r²SCAN predicts that a thin film exposing the (11-20) face of La6Co2Pd (~14 Å slab cut parallel to the {10-10} planes of the hexagonal parent structure) has a theoretical band gap of 0.0 eV.
HSE gives a (100) film of ScHfIr2 (about 9 Å thick ({110} on the underlying cubic axes), with Rh for the outermost Ir) a theoretical band gap of 0.0 eV.
HISS gives the (110) surface of Sr3CaS4 in P4/mmm (5.9 Å thick) a theoretical band gap of 4.2 eV.
GGA-PBEsol predicts that Ti4AuC2Sb in P-6m2 has a theoretical band gap of 0.0 eV.
HSEsol predicts that Fe3Si in P63/mmc has a theoretical band gap of 0.0 eV. As measured, Fe3Si (Fm-3m) has a band gap of 0 eV (metallic, no gap).
r2SCAN+SOC predicts that the (010) surface of TiAlNb2C4 in C2/m (4.6 Å thick) has a theoretical band gap of 0.0 eV.
HSE predicts that Cr2Pd3Pt3 in Fmmm has a theoretical band gap of 0.0 eV.
TPSSh gives Mg2CdSe3 in Cc a theoretical band gap of 2.7 eV.
LDA predicts that the (100) surface of β-PtO2 in Pnnm (6.7 Å thick) has a theoretical band gap of 0.0 eV. As measured, PtO2 (P-3m1) has a band gap of 1.8 eV (nanostructure, quoted from Jin et al.).
GGA-PBEsol gives the (110) surface of Sn2OFBr in Cmme (5.1 Å thick) a theoretical band gap of 2.4 eV.
LDA gives NaCdAs in Pnma a theoretical band gap of 0.0 eV.
WC gives B20 OsSi a theoretical band gap of 0.5 eV. Measurements on OsSi (P213) find a band gap of 0.34 eV (cubic).
HSE gives the (010) surface of Sc6IrCo5 in Cmmm (13.1 Å thick) a theoretical band gap of 0.0 eV.
BEEF-vdW predicts that InSe2 in C2/m has a theoretical band gap of 0.2 eV.
GGA-PBEsol predicts that MgLi2SiS4 in I-42m has a theoretical band gap of 3.1 eV.
HSE12 gives the (010) surface of InGaN2 in Pmc21 (11.6 Å thick) a theoretical band gap of 1.9 eV. In the lab, In0.5Ga0.5N (alloy, wurtzite, P63mc) shows a band gap of 1.75 eV (film, 295 K, optical absorption).
HISS gives YbNi2Sn in Pm-3m a theoretical band gap of 0.0 eV.
GGA-PBEsol gives a (001) film of Sr2Sn (about 10 Å thick, with Ba for the outermost Sr) a theoretical band gap of 0.3 eV.
HSEsol predicts that CsRbNb2N4 in F-43m has a theoretical band gap of 2.6 eV.
r2SCAN+D3(BJ) gives the (11-20) surface of KYO2 in P63/mmc (6.9 Å thick) a theoretical band gap of 2.7 eV.
HISS gives the (110) surface of FePt4 in I4/m (8.7 Å thick) a theoretical band gap of 0.0 eV.
HSE predicts that the (100) surface of BaZn2Sb2 in P4/nmm (10.1 Å thick) has a theoretical band gap of 0.0 eV.
HSE03 gives Cs2PbSn2Te4 in C2/m a theoretical band gap of 1.0 eV.
r²SCAN gives the (10-10) surface of BaNi2Ge in P63/mmc (10.7 Å thick) a theoretical band gap of 0.0 eV.